| formula | space group | system | theory | result | lab value |
|---|---|---|---|---|---|
| NiMn | R-3m | - | r2SCAN meta-GGA | a-axis lattice constant 2.618 Å; unit cell dimension c 24.73 Å; density 7.711 g/cm3; average nearest-neighbor distance ⟨dNN⟩ 2.508 Å | - |
| Co2NiSi3P6 | C2 | +2.4% biaxial strain in the (010) plane | r2SCAN meta-GGA | a-axis lattice constant 12.08 Å; length of lattice vector b 4.822 Å; unit cell dimension c 7.482 Å; density 3.671 g/cm3; average nearest-neighbor distance ⟨dNN⟩ 2.198 Å; shortest center-to-vertex distance in the Ni coordination polyhedron 2.205 Å | - |
| Nb | Cccm | - | r2SCAN meta-GGA | a-axis lattice constant 2.905 Å; length of lattice vector b 5.239 Å; unit cell dimension c 14.57 Å; density 8.349 g/cm3; average nearest-neighbor distance ⟨dNN⟩ 2.832 Å | Nb (cubic, Im-3m): density = 8.55 g/cm³ |
| In2AlGaAs2Sb2 | Pm | biaxial ε∥ = -1.5%, (001) plane | r2SCAN meta-GGA | a-axis lattice constant 6.023 Å; length of lattice vector b 4.257 Å; unit cell dimension c 8.756 Å; density 5.323 g/cm3; average nearest-neighbor distance ⟨dNN⟩ 2.564 Å; shortest center-to-vertex distance in the In coordination polyhedron 2.625 Å | - |
| In3SbS2 | Immm | at 0.5 gigapascals | r2SCAN meta-GGA | a-axis lattice constant 4.047 Å; length of lattice vector b 5.833 Å; unit cell dimension c 12.37 Å; density 6.032 g/cm3; average nearest-neighbor distance ⟨dNN⟩ 2.774 Å; average distance from the S site to its 6 nearest neighbors 2.877 Å | - |
| Sc6AlN7 | Immm | biaxial ε∥ = -0.8%, (001) plane | HSE06 hybrid DFT | a-axis lattice constant 3.102 Å; length of lattice vector b 4.424 Å; unit cell dimension c 21.97 Å; density 4.349 g/cm3; average nearest-neighbor distance ⟨dNN⟩ 2.182 Å; shortest center-to-vertex distance in the N coordination polyhedron 2.117 Å | - |
| CsKS | F-43m | - | HSE06 hybrid DFT | a-axis lattice constant 7.850 Å; density 2.803 g/cm3; average nearest-neighbor distance ⟨dNN⟩ 3.399 Å | - |
| Hf2SnSe6 | P-3m1 | - | HSE06+D3 | a-axis lattice constant 3.764 Å; unit cell dimension c 19.04 Å; density 6.751 g/cm3; average nearest-neighbor distance ⟨dNN⟩ 2.672 Å; shortest center-to-vertex distance in the Hf coordination polyhedron 2.665 Å; longest Hf bond length in the first coordination shell 2.666 Å | - |
| Na3InP2 | Ibam | biaxial ε∥ = -3%, (001) plane | r2SCAN meta-GGA | a-axis lattice constant 6.486 Å; length of lattice vector b 13.35 Å; unit cell dimension c 6.609 Å; density 2.852 g/cm3; average nearest-neighbor distance ⟨dNN⟩ 2.709 Å; shortest center-to-vertex distance in the Na coordination polyhedron 2.781 Å | - |
| La2PdSi3 | Pmm2 | biaxial ε∥ = +3%, (001) plane | r2SCAN meta-GGA | a-axis lattice constant 4.339 Å; length of lattice vector b 4.483 Å; unit cell dimension c 7.087 Å; density 5.644 g/cm3; average nearest-neighbor distance ⟨dNN⟩ 2.672 Å; shortest center-to-vertex distance in the Pd coordination polyhedron 2.388 Å | - |
| Zr4NiCo | I422 | - | r2SCAN meta-GGA | a-axis lattice constant 6.384 Å; unit cell dimension c 5.366 Å; density 7.326 g/cm3; average nearest-neighbor distance ⟨dNN⟩ 2.714 Å | - |
| Ti3Sn | Cmcm | - | r2SCAN meta-GGA | a-axis lattice constant 5.733 Å; length of lattice vector b 10.49 Å; unit cell dimension c 4.735 Å; density 6.117 g/cm3; average nearest-neighbor distance ⟨dNN⟩ 2.818 Å; mean nearest-neighbour (NN) distance of tin for a coordination number of 12 2.940 Å | a = 5.87, b = 10.37, c = 4.76 Å (93 K, powder X-ray diffraction, on the paper's own axes); Ti3Sn (P63/mmc): density = 6 g/cm³ |
| Nb4Mn | I4/m | biaxial ε∥ = +1%, (001) plane | r2SCAN meta-GGA | a-axis lattice constant 7.289 Å; unit cell dimension c 3.146 Å; density 8.478 g/cm3; average nearest-neighbor distance ⟨dNN⟩ 2.711 Å; shortest center-to-vertex distance in the Nb coordination polyhedron 2.711 Å; longest Nb bond length in the first coordination shell 3.378 Å | - |
| In2Ga2BAs5 | I-4m2 | - | r2SCAN meta-GGA | a-axis lattice constant 3.968 Å; unit cell dimension c 29.11 Å; density 5.466 g/cm3; average nearest-neighbor distance ⟨dNN⟩ 2.416 Å; shortest center-to-vertex distance in the In coordination polyhedron 2.589 Å; longest In bond length in the first coordination shell 2.600 Å | - |
| TiMoPt2Al4 | Pmmm | - | r2SCAN meta-GGA | a-axis lattice constant 3.514 Å; length of lattice vector b 4.009 Å; unit cell dimension c 8.482 Å; density 8.921 g/cm3; average nearest-neighbor distance ⟨dNN⟩ 2.667 Å | - |
| YSc2AlN4 | R-3m | biaxial ε∥ = -0.8%, (10-10) plane | HSE06 hybrid DFT | a-axis lattice constant 3.186 Å; unit cell dimension c 30.75 Å; density 4.859 g/cm3; average nearest-neighbor distance ⟨dNN⟩ 2.205 Å; shortest center-to-vertex distance in the Al coordination polyhedron 2.129 Å; longest Al bond length in the first coordination shell 2.174 Å | - |